First-principles data

## As1 Bi1 Ga2 Sn4 (Aem2, No. 39), (001) biaxial strain, ε = +3.6%
HSE06 results
calculated band gap E_g: 0.00 eV

## B4 Cr1 Mo1 Nb4 (P4/m, No. 83)
HSE06 results
volume: 11.7 Å^3/atom

## Cd1 Pt1 Sr2 (R3m, No. 160)
PBEsol results
formation energy: -0.47 eV per atom

## As2 Li3 Y1 (P-3m1, No. 164)
PBEsol results
bulk modulus: 58 GPa

## Hf2 Ni1 Pt1 Si2 (R3m, No. 160), with the lattice vectors of Ti2PtNiSi2
r²SCAN results
mean nearest-neighbour distance: 2.423 Å
mean first-shell distance ⟨R⟩ for the Hf site: 2.624 Å

## Hf1 N2 Nb2 V1 (Amm2, No. 38)
PBEsol results
ρ: 9.408 g/cm³
mean nearest-neighbour distance: 2.045 Å
a: 3.060 Å
lattice constant b: 7.280 Å
unit cell dimension c: 7.024 Å
average distance from the Nb site to its 3 nearest neighbors: 2.152 Å

## ordered Mg0.75Hg0.25S (P-43m, No. 215)
LC-ωPBE results
calculated lowest direct bandgap: 8.029 eV

## Ag1 Cu5 Ni2 (C2/m, No. 12)
PBEsol results
volume: 11.8 Å^3/atom

## Fe1 Ni2 (P2/m, No. 10)
PBEsol results
net spin moment: 1.28 μB per atom
experiment: Fe1 Ni2 (alloy, Fm-3m): saturation moment per atom 1.444 μB (2 K, SQUID)

## ZrVGe (I4/mmm)
MACE-MPA-0 (machine-learned potential) results
volume: 17.2 Å^3/atom

## Ba2 Ga1 Nb1 O6 (Fm-3m, No. 225)
MACE-MPA-0 (machine-learned potential) results
formation energy: -2.75 eV per atom

## Pd1 Pt2 Se6 (P-31m, No. 162), shear strain of +1.5% between the [11-20] and [1-100] directions
rVV10 results
D(E) averaged from about 0.2 eV below to about 0.2 eV above E_F: 0.284 states/eV per atom
strain energy per atom: 0.715 meV per atom
σ_shear: 0.707 GPa

## Al1 Ni2 (I4/mcm, No. 140)
PBEsol results
D(E) averaged from about 0.2 eV below to about 0.2 eV above E_F: 0.637 states/eV per atom

## Cr1 Ta3 Zr2 (R-3m, No. 166), uniaxial strain ε = +1.2% along [1-100]
r²SCAN results
volume: 19.0 Å^3/atom

## C14H14Cl2N2OZn (P-1, No. 2), at 1 gigapascals
LDA results
calculated lowest direct bandgap: 1.803 eV

## Pd1 Ru2 Si2 (P4/mbm, No. 127)
PET-OMat-S (machine-learned potential) results
lowest zone-centre optic mode frequency (negative when imaginary): -39.44 cm⁻¹

## Ag2 Bi1 O6 P1 (C2/m, No. 12)
HSE06 results
volume: 14.3 Å^3/atom

## C18H4I4N4S4 (P-1), at 4 GPa
LDA results
hole effective mass (harmonic mean over directions): 1.366 m_0

## Al1 P1 (F-43m, No. 216), with the lattice vectors of AlAs
r²SCAN results
calculated band gap E_g: 2.10 eV
experiment: unstrained Al1 P1 (F-43m): band gap 2.45 eV (300 K)

## WTaMoCo5 (Cm), on the lattice of WTaMoRu5
LDA results
calculated band gap E_g: 0.00 eV

## Cu4 S3 (I41/amd, No. 141)
MS-B86bl results
remark: doubtful: the average over energy may be far from the value at the Fermi level itself, and can even change the other way
D(E) averaged from about 0.4 eV below to about 0.4 eV above E_F: 0.416 states/eV per atom

## Ba2 Ni1 O6 Re1 (Fm-3m, No. 225)
PBEsol results
ρ: 7.973 g/cm³
mean nearest-neighbour distance: 2.113 Å
a: 8.004 Å
experiment: a = 8.053 Å

## ZnY2SnN4 (I-42m)
evGW0@PBEsol results
calculated lowest direct bandgap: 2.465 eV

## O4 S3 Te1 Zr4 (I4mm, No. 107)
r²SCAN results
strong-absorption onset (α = 10 μm⁻¹): 2.392 eV
optical reflectance for 589 nm light: 29.94 %
589 nm refractive index: 3.414
optical extinction coefficient at a wavelength of 589 nm: 0.091
193 nm refractive index: 2.084
optical extinction coefficient at a wavelength of 193 nm: 1.763